According to HSE06, BaGdNiFeO$_5$ (space group P4mm) has a calculated E$_g$^dir of 2.72 eV.
According to HSE06, KMnCl$_3$·2H$_2$O (space group P$\bar{1}$) has a calculated E$_g$^dir of 5.08 eV.
At the HSE06 level, TiHSeBr (space group R3m) shows a calculated E$_g$^dir of 2.16 eV and a calculated electronic band gap E$_g$ with SOC included of 1.71 eV.
At the HSE06 level, Ag3(PO4)2 (space group P-1) shows a calculated E$_g$^dir of 1.14 eV.
According to HSE06, FrYMnSe$_3$ (space group Cmcm) has a calculated E$_g$^dir of 3.01 eV and a calculated electronic band gap E$_g$ with SOC included of 2.95 eV.
According to r2SCAN, LiTlHgF6 (space group P-31c) has a calculated E$_g$^dir of 2.21 eV and a calculated electronic band gap E$_g$ with SOC included of 2.10 eV.
According to r2SCAN+U, Li$_2$CuF$_4$ (space group P4$_1$22) has a calculated E$_g$^dir of 3.24 eV.
According to HSE06, C$_{15}$H$_{18}$O$_5$ (space group P2$_1$) has a calculated E$_g$^dir of 3.70 eV and a calculated electronic band gap E$_g$ with SOC included of 3.67 eV.
At the HSE06 level, Cs$_2$Np$_2$O$_7$ (space group C2/m) shows a calculated E$_g$^dir of 3.16 eV.
According to HSE06, BaVF$_5$ (space group C2/c) has a calculated E$_g$^dir of 3.68 eV.
At the HSE06 level, TlMnFeCl$_5$ (space group P$\bar{1}$) shows a calculated E$_g$^dir of 3.48 eV and a calculated electronic band gap E$_g$ with SOC included of 3.47 eV.
According to HSE06, LTT Nd$_2$NiO$_4$ (remark: 4f levels left out) has a calculated E$_g$^dir of 3.91 eV.
At the HSE06 level, CsRbNaBP$_2$ (space group C2/m) shows a calculated E$_g$^dir of 2.65 eV and a calculated electronic band gap E$_g$ with SOC included of 2.44 eV.
According to HSE06, Tl$_3$Y$_2$SbSe$_6$ (space group C2/m) has a calculated E$_g$^dir of 1.67 eV, a calculated electronic band gap E$_g$ with SOC included of 0.88 eV and a calculated lowest direct bandgap including spin-orbit interaction of 1.53 eV.
According to HSE06, K$_3$ScTa$_2$O$_8$ (space group P$\bar{3}$m1) has a calculated E$_g$^dir of 5.95 eV, a calculated electronic band gap E$_g$ with SOC included of 5.79 eV and a calculated lowest direct bandgap including spin-orbit interaction of 5.87 eV.
At the HSE06 level, Cs2RbAg3P2 (space group R-3m) shows a calculated E$_g$^dir of 2.22 eV and a calculated electronic band gap E$_g$ with SOC included of 2.09 eV.
At the HSE06 level, BeSO4·4H2O (space group I-4c2) shows a calculated E$_g$^dir of 7.54 eV and a calculated electronic band gap E$_g$ with SOC included of 7.41 eV.
At the r2SCAN level, BaCu3GaS4 (space group P3221) shows a calculated E$_g$^dir of 1.48 eV. Experiment gives BaCu3GaS4 (P3221) a band gap of 2.2 eV (UV-vis diffuse reflectance).
At the HSE06 level, Ba$_2$BiV$_2$O$_7$(PO$_4$) (space group P2$_1$/c) shows a calculated E$_g$^dir of 4.55 eV, a calculated electronic band gap E$_g$ with SOC included of 4.26 eV and a calculated lowest direct bandgap including spin-orbit interaction of 4.26 eV.
At the HSE06 level, Tl$_4$Ni$_7$(PO$_4$)$_6$ (space group Cm) shows a calculated E$_g$^dir of 4.29 eV and a calculated electronic band gap E$_g$ with SOC included of 4.13 eV.
At the HSE06 level, FrCrMo2O8 (space group P-3m1) shows a calculated E$_g$^dir of 4.35 eV and a calculated electronic band gap E$_g$ with SOC included of 4.18 eV.
At the r2SCAN+U level, Ba$_3$Cr$_2$O$_6$ (space group R$\bar{3}$c) shows a calculated E$_g$^dir of 2.69 eV.
According to r2SCAN+U, Rb$_3$WI$_2$F$_6$ (space group C2/m) has a calculated E$_g$^dir of 1.91 eV and a calculated electronic band gap E$_g$ with SOC included of 1.61 eV.
At the r2SCAN level, Cs$_2$NaAg$_3$F$_{12}$ (space group R$\bar{3}$) shows a calculated E$_g$^dir of 2.24 eV.